Fe₂Ge₂Y (I4/mmm, No. 139), ε_biax = +2.25% in the (001) plane / DFT-PBEsol / cell volume per atom 16 Å³/atom
Ni₅RuTaW (Amm2, No. 38) / DFT-r2SCAN / D(E) averaged from about 0.2 eV below to about 0.2 eV above E_F 0.623 states/eV per atom
Ba3SiS4O (R3m) / DFT-HSE06 / a 9.238 angstrom / lattice parameter c 10.25 angstrom / calculated density 3.844 g cm⁻³ / avg. NN distance r_NN 2.347 angstrom / d_min(S–first shell) 2.129 angstrom / longest S–X distance (X = first-shell neighbor) 3.563 angstrom
trirutile O₆Ta₂V, ε_biax = -1% in the (100) plane / DFT-r2SCAN (remark: not the ground state) / cell volume per atom 11 Å³/atom; vs lab value: unstrained O6Ta2V (P42/mnm): volume = 11.05 Å³/atom (diffraction)
CuMnSi₄Y₂ (Amm2, No. 38), using the La₂MnCuSi₄ cell parameters / PBEsol+SOC / theoretical band gap E_g 0.0 eV
Pd8Cu (I4/mmm) / AM05 / theoretical band gap E_g 0.0 eV
CH8AsN3O4 (P21/c), at 4 GPa / DSH / theoretical band gap E_g 8.0 eV
Mg₂Sc₂Ti (I4/mmm, No. 139), [001]–[110] shear strain: +0.75% / DFT-r2SCAN / D(E) averaged from about 0.2 eV below to about 0.2 eV above E_F 0.711 states/eV per atom / energy relative to the unstrained structure 0.256 meV atom⁻¹ / shear stress 0.493 GPa